First-principles data

Pb2NbZrO6 (space group P4/mmm), +1% (001) biaxial strain / r2SCAN meta-GGA / V/N 14 Å³ per atom
TaWTi6C8 (space group P2/m), -1.5% [010] uniaxial strain / DFT (PBEsol) / V/N 10 Å³ per atom
HfVO4 (space group Pc), -1% (001) biaxial strain / PET-OMat-S (machine-learned potential) / V/N 11 Å³ per atom
RuNiAl2 (space group P4/mmm), at 6 GPa / DFT (PBE) / V/N 13 Å³ per atom
Al3PAs2 (space group Imm2) / DFT (PBE) / V/N 23 Å³ per atom
Sn2Si2Ge3C (space group Cm), -1.5% (100) biaxial strain / DFT (PBE) / V/N 22 Å³ per atom
cubic perovskite LaScO3 / SevenNet-l3i5 (machine-learned potential) / V/N 14 Å³ per atom; vs expt.: LaScO3 (Pnma): volume 13.31 Å³/atom (diffraction)
Nb4TaC2N3 (space group P-6m2) / MACE-MPA-0 (machine-learned potential) / V/N 11 Å³ per atom